Q: What does DFT (PBE) give for TiSi2O6 (C222)?
A: The directionally averaged hole effective mass (harmonic mean) is 2.061 m_e.

Task: estimate the PBE+D3(BJ) result for AlB3N4 (C2/m).
Answer: atomic volume 9.7 Å³ per atom

Q: What does HSEsol give for Be2Zn3S4Se (R3m)?
A: The calculated band-gap energy is 3.19 eV.

Q: What does DFT (PBE) give for GeSi5C6 (P3m1) (pressure: 2 GPa)?
A: The unit-cell parameter a is 3.111 Å, the unit cell dimension c is 15.27 Å, the crystallographic density D_x is 3.697 g/cm3, the mean nearest-neighbour distance is 1.897 Å, the shortest bond length from Ge to its first coordination sphere is 1.931 Å and the largest Ge–ligand distance in the first coordination shell is 1.996 Å.

Task: estimate the PBEsol0 result for ScGaBN3 (P3m1).
Answer: calculated band-gap energy 3.94 eV

Q: What does MACE-MPA-0 (machine-learned potential) give for Al5Cr (P6322) (-1.5% isotropic strain within the (0001) plane)?
A: The atomic volume is 14.4 Å³ per atom.

Task: estimate the HSE06@PBE result for ZrHf3Ba4O10S2 (P4mm) (+1% isotropic strain within the (001) plane).
Answer: calculated band-gap energy 3.51 eV

Q: What does DFT-LDA give for AlBP2 (Pmm2)?
A: The calculated band-gap energy is 0.39 eV.

Task: estimate the DFT (PBE) result for a sheet of V2O5 (+2.4% uniaxial strain along a shortest lattice vector).
Answer: strain energy E_s 3.048 meV atom⁻¹ and uniaxial stress (tension positive) 1.462 N/m

Task: estimate the DFT (PBEsol) result for Pb2SSe (P3m1) (remark: doubtful).
Answer: ΔH_f -0.41 eV atom⁻¹

Task: estimate the PET-OMat-S (machine-learned potential) result for SrCsBr3 (P1) (pressure: 4 GPa).
Answer: atomic volume 37.2 Å³ per atom

Q: What does DFT (PBE) give for CoNiAl2 (P4/mmm) (at 3 GPa)?
A: The calculated band-gap energy is 0.00 eV.

Task: estimate the vdW-DF-cx result for B2 MgLa (Pm-3m).
Answer: average DOS within approximately ±0.2 eV of the Fermi level 0.967 states/eV per atom and average electron speed at the Fermi level 3.926 10⁵ m/s

Task: estimate the PBE0@PBE result for SnSi3Ge4 (Pmm2) (+1% biaxial strain in the (001) plane) (remark: doubtful: the step to a band edge, which was taken from another method's bands, may not hold here).
Answer: calculated E_g (direct) 1.512 eV

Task: estimate the HSEsol result for AlScN2 (P3m1) (pressure: 5 GPa).
Answer: calculated E_g (direct) 4.623 eV

Q: What does DFT (PBEsol) give for a sheet of Zn3NiBr8?
A: The valence band maximum below the vacuum level is 6.28 eV.

Task: estimate the DFT-LDA result for Cd3ZnTe4 (P-43m) (-3.6% [110] uniaxial strain, lateral dimensions fixed).
Answer: strain energy E_s 10.67 meV atom⁻¹ and tension-positive uniaxial stress -2.876 GPa

Q: What does DFT (PBEsol) give for ScFeO3 (R32) (lattice fixed to that of FeAlO3)?
A: The calculated band-gap energy is 0.00 eV.

Task: estimate the rev-vdW-DF2 result for orthorhombic LaScO3 (Pnma).
Answer: atomic volume 13.3 Å³ per atom
Experimentally, it has a volume of 13.31 Å³/atom (diffraction).

Q: What does DFT (PBEsol) give for matlockite-type SrFCl (P4/nmm) (-1.2% biaxial strain in the (001) plane) (remark: without LO-TO splitting)?
A: The maximum zone-center phonon frequency (no LO-TO splitting) is 316 cm^-1.

Q: What does Tersoff (force field) give for GeSi3 (Imm2) (+1% biaxial strain in the (010) plane)?
A: The frequency of the lowest Γ-point optical mode (negative values denote imaginary frequencies) is 130.6 cm^-1.

Task: estimate the DFT (PBEsol) result for AlGaIn2N4 (Cm) (under uniaxial strain of +1.5% in the [100] direction).
Answer: unit-cell parameter a 11.30 Å, lattice parameter b 3.320 Å, unit cell dimension c 5.727 Å, crystallographic density D_x 6.012 g/cm3, mean nearest-neighbour distance 1.970 Å and shortest bond length from Al to its first coordination sphere 1.874 Å

Task: estimate the r2SCAN meta-GGA result for rock-salt InSb (Fm-3m).
Answer: atomic volume 28.2 Å³ per atom
Experimentally, InSb (F-43m) has a volume of 34.12 Å³/atom (diffraction).

Task: estimate the r2SCAN meta-GGA result for Heusler SnFeRu2.
Answer: compression modulus 220 GPa

Q: What does DFT (PBE) give for CuPt-ordered AlGaAs2 (under uniaxial strain of +3% in the [1-100] direction) (remark: without LO-TO splitting)?
A: The maximum zone-center phonon frequency (no LO-TO splitting) is 347 cm^-1.

Task: estimate the DFT (PBEsol) result for CdSnSSe (Pmm2) (remark: doubtful: it includes the strain energy of another functional's geometry).
Answer: ΔH_f -0.42 eV atom⁻¹

Q: What does PET-MAD-S 1.6 (machine-learned potential) give for Cr3Co3Ir2 (P-6m2) (+1.6% biaxial strain in the (0001) plane, other dimensions held)?
A: The strain energy E_s is 9.218 meV atom⁻¹ and the average in-plane stress (tensile positive) is 7.612 GPa.

Q: What does PBE+U give for MoGdC3 (Pmmn)?
A: The ΔH_f is 0.23 eV atom⁻¹.

Q: What does DFT (PBEsol) give for MnGe3S2Se2 (Imm2)?
A: The maximum local spin moment is 4.198 μ_B.

Q: What does PET-OMat-S (machine-learned potential) give for WZrO2 (P-6) (remark: without LO-TO splitting)?
A: The maximum zone-center phonon frequency (no LO-TO splitting) is 497 cm^-1.

Q: What does DFT (PBE) give for Bi2YO4Cl (P4/mmm) (under uniaxial strain of +2.25% in the [001] direction)?
A: The strain energy E_s is 1.580 meV atom⁻¹ and the tension-positive uniaxial stress is 1.532 GPa.

Task: estimate the DFT (PBEsol) result for ZnCoPb2S4 (P4/mmm).
Answer: ΔH_f -0.23 eV atom⁻¹